Benchmark for tetragonal PbO

### Band gap
| source | value | notes |
|---|---|---|
| B3LYP | 2.43 eV | calculated |
| optB88-vdW | 1.41 eV | calculated |
| SCAN | 1.32 eV | calculated |
| GLLB-SC | 2.59 eV | calculated |
| GW (G0W0 from PBE) | 1.81 eV | calculated |
| GGA-PBEsol | 1.20 eV | calculated |
| rMGGAC | 1.43 eV | calculated |
| HSE06 | 1.91 eV | calculated |
| r²SCAN | 1.57 eV | calculated |
| GW (G0W0 from r2SCAN) | 1.97 eV | calculated |
| GGA-PBE | 1.28 eV | calculated |
| LAK | 1.63 eV | calculated |
| vdW-DF2 | 1.55 eV | calculated |
| PBE0 | 3.11 eV | calculated |
| lab | 1.9 eV | tetragonal alpha-PbO, optical measurement |
| lab | 1.92 eV | α-PbO litharge, tetragonal |

### Formation energy
| source | value | notes |
|---|---|---|
| LDA | -1.287 eV/atom | calculated |
| vdW-DF-cx | -1.137 eV/atom | calculated |
| optB88-vdW | -1.256 eV/atom | calculated |
| vdW-DF-C09 | -1.279 eV/atom | calculated |
| PBE+D3(BJ) | -1.123 eV/atom | calculated |
| optB86b-vdW | -1.191 eV/atom | calculated |
| HSE06+D3 | -1.053 eV/atom | calculated |
| RPA@r2SCAN | -1.221 eV/atom | calculated |
| r2SCAN+rVV10 | -1.272 eV/atom | calculated |
| PBEsol+D3 | -1.149 eV/atom | calculated |
| rev-vdW-DF2 | -1.245 eV/atom | calculated |
| lab | -219 kJ/mol, or -1.135 eV/atom | formation enthalpy, litharge, 298 K |

### Direct gap
| source | value | notes |
|---|---|---|
| revTPSS | 2.25 eV | calculated |
| evGW0@r2SCAN | 2.68 eV | calculated |
| LDA | 2.14 eV | calculated |
| GGA-PBEsol | 2.09 eV | calculated |
| r²SCAN | 2.56 eV | calculated |
| GGA-PBE | 2.21 eV | calculated |
| MN15-L | 2.76 eV | calculated |
| vdW-DF-cx | 1.98 eV | calculated |
| optB88-vdW | 2.08 eV | calculated |
| ωB97X | 7.45 eV | calculated |
| MN15 | 4.93 eV | calculated |
| GW (G0W0 from PBE) | 2.28 eV | calculated |
| HSE06 | 3.23 eV | calculated |
| r2SCAN+rVV10 | 2.60 eV | calculated |
| lab | 2.84 eV | smallest direct gap, 300 K, optical absorption |

### Density
| source | value | notes |
|---|---|---|
| r2SCAN+rVV10 | 9.34 g/cm³ | calculated |
| r2SCAN+D3(BJ) | 9.244 g/cm³ | calculated |
| vdW-DF-cx | 9.34 g/cm³ | calculated |
| rVV10 | 9.626 g/cm³ | calculated |
| rev-vdW-DF2 | 9.046 g/cm³ | calculated |
| HSE06+D3 | 9.69 g/cm³ | calculated |
| optB86b-vdW | 9.11 g/cm³ | calculated |
| PBE+D3(BJ) | 9.153 g/cm³ | calculated |
| lab | 9.2 g/cm³ | litharge |
| lab | 9.35 g/cm³ | red, tetragonal (litharge), 303 K, X-ray |

### Static dielectric constant
| source | value | notes |
|---|---|---|
| r2SCAN and r2SCAN+rVV10 | 15.8 | calculated |
| lab | 25.9 | tetragonal |

### Bulk modulus
| source | value | notes |
|---|---|---|
| r2SCAN+rVV10 | 23 GPa | calculated |
| rev-vdW-DF2 | 27.83 GPa | calculated |
| optB88-vdW | 28.83 GPa | calculated |
| LDA | 33.18 GPa | calculated |
| PBE+D3(BJ) | 29.19 GPa | calculated |
| PET-OMat-S+D3(BJ) (machine-learned potential) | 29.13 GPa | calculated |
| lab | 23.1 GPa | powder, high-pressure X-ray diffraction |